Simulation summary

* InS [P6<sub>3</sub>mc]: SCAN computed E<sub>gap</sub> 0.00 eV; vs experiment: InS (orthorhombic, Pnnm): band gap 2.11 eV (single crystal, 10 K, optical absorption)